DFT results

Compound	Symmetry	Case	Theory	Volume [Å³ per atom]	measured
MgRhPdSb	F-43m	no spin	r2SCAN	16.3	-
Ni2ZnSn	Fm-3m	-	r2SCAN	13.4	-
V₇Ga	Im3̄m	-	PBE	13.6	-
Zn₂NCl	R3̄m	-	r2SCAN	13.4	-
Cs₂AgScF₆	Fm3̄m	-	PBE0	18.6	-
Ag₇ZrF₁₅	Cm	-	r2SCAN	14.6	-
MoO₃	P4bm	ISPIN = 1	r2SCAN+U	13.7	MoO3 (Pnma): volume = 12.69 Å³/atom (diffraction)
EuAu₂Si₂	I4/mmm	-	PBE	19.5	volume = 19.26 Å³/atom (diffraction)